First-principles data

## marcasite-type RuSb<sub>2</sub>
DFT (r2SCAN) results
ΔE<sub>f</sub>: -0.29 eV per atom
expt.: formation enthalpy -50.4 kJ/mol (give or take 0.016, by direct synthesis calorimetry)